Task: estimate the DFT (PBEsol) result for a (10-10) film of BaMg2 (about 11 Å thick, with Cd for the outermost Mg).
Answer: vacuum work function 2.39 eV

Task: estimate the DFT (PBE) result for CoNiGeSi(010) [Pmn2₁, no. 31] (film thickness 5.3 Å).
Answer: mean nearest-neighbour (NN) spacing 2.346 angstrom, height difference between the highest and lowest nuclei in the film 4.645 angstrom and shortest interatomic distance 2.311 angstrom

Q: What does DFT (PBEsol) give for the (001) surface of HfTiSi [Cmcm] (4.3 Å film)?
A: The vacuum work function is 3.84 eV.

Q: What does vdW-DF give for intermetallic Pd₇Ga₃(010) [C2/m, no. 12] (film thickness 6.2 Å)?
A: The vacuum work function is 4.56 eV.

Task: estimate the r²SCAN+D4 result for a neutral Se-on-Bi antisite in BiSbSeTe2 [P-1] (30-atom cell, from the pure elements) (remark: doubtful: it includes the strain energy of another functional's geometry).
Answer: formation energy E_f 1.62 eV

Q: What does DFT (PBE) give for zinc aluminate spinel [Fd3̄m, no. 227]?
A: The calculated widest band gap in the vicinity of the Fermi level is 3.839 eV and the calculated energy gap between occupied and unoccupied states is 3.839 eV.

Task: estimate the PBEsol+D3(BJ) result for the (11-20) surface of GaAlN2 [P3m1] (7.9 Å film).
Answer: EA 3.69 eV

Q: What does PBEsol+D3(BJ) give for NaLiH₄N₂ [Fdd2, no. 43]?
A: The calculated band gap is 2.19 eV.

Q: What does DFT (PBE) give for a (001) film of copper (Cu) (slab thickness of about 11 Å)?
A: The lattice parameter along the a axis is 2.569 angstrom, the mean nearest-neighbour (NN) spacing is 2.543 angstrom and the height difference Δz between the highest and lowest atoms is 9.000 angstrom.

Q: What does DFT (PBE) give for intermetallic HfZr [P6̄m2, no. 187] (remark: doubtful: it includes the strain energy of another functional's geometry)?
A: The enthalpy of formation is 0.01 eV per atom.

Task: estimate the PBE+D3(BJ) result for a sheet of CdI2-type platinum diselenide (2-layer).
Answer: calculated band gap 0.22 eV
In experiments on PtSe2 (P-3m1), the band gap is 1.1 eV (film, 2 layers, 77 K, scanning tunnelling spectroscopy).

Task: estimate the DFT (PBEsol) result for the mercury zinc selenide HgZnSe₂ [P3m1, no. 156].
Answer: mean atomic volume 25.5 A^3/atom